Computed values

LDA predicts that zinc-blende AlP in F-43m (+2.25% shear strain between [110] and [001]) has an E(ε) − E(0) of 1.953 meV/atom and a τ of 1.385 GPa.

PBE predicts that HfTa5C6 in C2/m (+0.75% shear strain between [010] and [001]) has an electronic density of states near the Fermi level (within about 0.4 eV) of 0.300 states/eV per atom, an E(ε) − E(0) of 0.439 meV/atom and a τ of 1.642 GPa.

PET-MAD-S 1.6 (machine-learned potential) gives titanium in Fm-3m, cubic (pressure: 2 GPa) an enthalpy relative to the P6/mmm phase of 92.34 meV/atom.

PET-OMAD-S (machine-learned potential) gives rock salt gallium monophosphide a V/N of 16.5 A^3/atom. Experimentally, GaP (F-43m) has a volume of 20.24 Å³/atom (diffraction).

LDA gives ordered Mg0.75Zn0.25O in Pm-3m, cubic a transverse wave speed cT in a polycrystalline solid of 5.154 km/s and a ΘD (elastic) of 808.9 K.

PET-OMat-S+D3(BJ) (machine-learned potential) gives HfSSe in P3m1, trigonal (+4.5% [0001] uniaxial strain) (remark: without LO-TO splitting) a highest optical phonon frequency at Γ of 303 cm^-1.

GLLB-SC gives the strontium hafnium titanium oxide Sr2HfTiO6 in Amm2, orthorhombic (+1.5% biaxial strain parallel to (001)) (remark: doubtful) a reciprocal of the direction-averaged inverse hole effective mass of 1.759 m_e.

PBEsol predicts that Hf2CO in R-3m, rhombohedral has an E_form of -1.83 eV atom⁻¹.

EAM (force field) predicts that platinum has a V/N of 15.1 A^3/atom. Experimentally, Pt (Fm-3m) has a volume of 15.09 Å³/atom (diffraction).

PBE predicts that Cd3Al2O6 in R3m has an E_form of -1.66 eV atom⁻¹.

HSE06@PBE gives BAl3As4 in Amm2, orthorhombic (Imm2 ordering) a calculated band gap Eg of 1.16 eV.

MACE-MPA-0 (machine-learned potential) gives ScLaB2O6 in R-3, rhombohedral (remark: without LO-TO splitting) a highest optical phonon frequency at Γ of 1180 cm^-1.

MEAM (force field) predicts that 4H-carborundum (-2% [0001] uniaxial strain) has an E(ε) − E(0) of 7.522 meV/atom and a uniaxial stress σ (positive in tension) of -11.63 GPa.

LDA predicts that 2H-tungsten(IV) selenide in P63/mmc, hexagonal ((0001) in-plane biaxial strain of +3%, no out-of-plane cell relaxation) (remark: without LO-TO splitting) has a highest optical phonon frequency at Γ of 301 cm^-1. In experiments on unstrained WSe2 (P63/mmc), the highest zone-centre phonon is 310 cm⁻¹ (resonant Raman scattering).

PBE+D3(BJ) gives HfS3 in P21/m a mean Hf-site bond distance (CN = 8) of 2.606 Å.

PBE predicts that LiNbO3-type lithium metatantalate (+0.75% [11-20] uniaxial strain) has a V/N of 10.9 A^3/atom. In experiments on unstrained LiTaO3 (R3c), the volume is 10.57 Å³/atom (293 K, diffraction).